Simulation summary

With DFT-PBEsol, we obtain for Al2 C1 Te1 (R3m) a volume per atom of 19 Å³/atom.
Calculations on Na3 P1 (Immm) with revPBE+D3 yield a volume per atom of 21 Å³/atom. In the lab, Na3 P1 (P63/mmc) shows a volume of 23.32 Å³/atom (165 K, diffraction).
Calculations on 2H-WSSe with vdW-DF-cx yield a volume per atom of 19 Å³/atom.
With DFT-PBEsol, we obtain for Al1 In1 Sb2 (I-42d) a volume per atom of 32 Å³/atom.
Calculations on RbLiO (P63/mmc) with DFT (LDA) yield a volume per atom of 14 Å³/atom. Experimentally, RbLiO (Pnma) has a volume of 17.11 Å³/atom (diffraction).
Calculations on Hf3W3C2N4 (P321) with PET-OMAD-S (machine-learned potential) yield a volume per atom of 11 Å³/atom.
With DFT-PBE, we obtain for K1 Na1 Nb1 O6 Ta1 (F-43m) a volume per atom of 13 Å³/atom.
Calculations on RhCuAl4 (I422) with DFT-PBEsol yield a volume per atom of 15 Å³/atom.